Y$_{2}$CrPt$_{3}$Si$_{4}$ (space group No. 115); DFT (r2SCAN); net spin moment 0.27 μB per atom
Mg$_{2}$ScMoO$_{6}$ (space group No. 12); DFT-PBEsol (remark: doubtful); net spin moment 0.10 μB per atom
FeGaI$_{6}$ (space group No. 8); DFT (LDA); net spin moment 0.62 μB per atom
Rb$_{2}$CoF$_{4}$ (space group No. 139), under uniaxial strain of +2% in the [110] direction; hybrid DFT (HSE06); net spin moment 0.43 μB per atom
ZrTiMoO$_{6}$ (space group No. 8), at the lattice parameters of HfZrMoO$_{6}$; rMS-RPBEl; net spin moment 0.22 μB per atom
Ca$_{3}$Fe$_{2}$O$_{6}$ (space group No. 167); DFT-PBEsol; net spin moment 0.55 μB per atom
W$_{3}$VSe$_{8}$ (space group No. 187), ε$_{biax}$ = -1.6% in the (10-10) plane; rev-vdW-DF2; net spin moment 0.07 μB per atom
Sc$_{4}$TiCd$_{5}$ (space group No. 123); hybrid DFT (HSE06); net spin moment 0.14 μB per atom
Ti$_{3}$Cu$_{4}$ (space group No. 139); AM05; net spin moment 0.04 μB per atom
Hf3FeRh2 (space group P4/mmm); AM05 (remark: doubtful); net spin moment 0.13 μB per atom
CoAu$_{2}$In (space group No. 47); DFT (LDA); net spin moment 0.04 μB per atom
VTi2NbO8 (space group Cmm2); optB88-vdW; net spin moment 0.17 μB per atom
WCr$_{2}$PtP (space group No. 123); r2SCAN+SOC; net spin moment 0.00 μB per atom
MnGaSbS (space group No. 160); hybrid DFT (HSE06) (remark: not the ground state); net spin moment 1.25 μB per atom
EuCo4P3 (space group P4/mmm); hybrid DFT (HSE06); net spin moment 0.86 μB per atom
VRe$_{2}$ (space group No. 227); BLYP; net spin moment 0.48 μB per atom
Cr$_{7}$Ga$_{3}$ (space group No. 12), under uniaxial strain of +4.5% in the [010] direction; TASK; net spin moment 1.87 μB per atom
Cr1 O3 Si1 (space group Pmma), on the lattice of ZnSiO3; vdW-DF-C09; net spin moment 0.80 μB per atom
CoPtPdNi$_{5}$ (space group No. 123); MS0; net spin moment 0.81 μB per atom
InGaCuO$_{4}$ (space group No. 160); r2SCAN-L; net spin moment 0.14 μB per atom
HfVS$_{4}$ (space group No. 12); TM; net spin moment 0.17 μB per atom
Ba$_{3}$Ta$_{2}$CrO$_{9}$ (space group No. 164); DFT (LDA); net spin moment 0.13 μB per atom
NiPt$_{5}$Zn$_{4}$ (space group No. 123); r2SCAN+rVV10; net spin moment 0.14 μB per atom
CoCu3Al3 (space group R3m); hybrid DFT (HSE06); net spin moment 0.24 μB per atom
HfZrIr$_{2}$Co$_{2}$Tl$_{2}$ (space group No. 115); DFT (r2SCAN); net spin moment 0.29 μB per atom
Fe$_{3}$Sn$_{2}$ (space group No. 166), under uniaxial strain of +1% in the [0001] direction; DFT (r2SCAN); net spin moment 1.39 μB per atom [measured: unstrained Fe3Sn2 (R-3m): net moment 1.18 μB/atom (roughly, at 5 K)]
Pt$_{3}$Au$_{3}$NiSn (space group No. 38); MS-PBEl; net spin moment 0.13 μB per atom
OsCl$_{4}$ (osmium tetrachloride) (space group No. 65); r2SCAN+rVV10; net spin moment 0.00 μB per atom
TaNi$_{7}$ (space group No. 225), under uniaxial strain of -1.5% in the [110] direction; r2SCAN-L (remark: doubtful); net spin moment 0.23 μB per atom
FeBr$_{3}$ (iron(III) bromide) (space group No. 148), pressurized to 0.5 GPa; LAK; net spin moment 0.00 μB per atom
ZrRuCo$_{4}$ (space group No. 216), ε$_{biax}$ = +2% in the (001) plane; DFT (LDA); net spin moment 1.04 μB per atom
CoRu$_{5}$Sn$_{6}$ (space group No. 12), ε$_{biax}$ = -2.4% in the (001) plane; DFT-PBEsol; net spin moment 0.21 μB per atom